Calculated properties

| crystal | symmetry | system | expt. | theory | cell volume per atom [Å³ per atom] |
|---|---|---|---|---|---|
| C3H6N8 | P-1, triclinic | under an applied pressure of 2 GPa | C3H6N8 (P-1) at ambient pressure: volume = 8.57 Å³/atom (150 K, diffraction) | DFT (LDA) | 7.2 |
| RuCo4NiGa2 | R-3m | - | - | DFT-PBEsol | 11.5 |
| CdMgZn3O5 | P1, triclinic | -1.2% [010] uniaxial strain | - | DFT-PBEsol | 12.6 |
| Hf4ZrVN4 | Cm, monoclinic | - | - | MACE-MPA-0 (machine-learned potential) | 13.5 |
| In4Ga4Se7Te | P3m1 | - | - | rev-vdW-DF2 | 28.1 |
| TiAlMo5 | Fmm2, orthorhombic | under an applied pressure of 6 GPa | - | PET-OMAD-S (machine-learned potential) | 14.8 |
| BiSeI | P21/m | -1% biaxial strain in the (100) plane | unstrained BiSeI (Pnma): volume = 32.34 Å³/atom (293 K, diffraction) | r²SCAN+D3(BJ) | 35.8 |
| Hf3Zr2MnGaSb2 | Amm2, orthorhombic | spin-polarized, FM | - | hybrid DFT (HSE06) | 21.5 |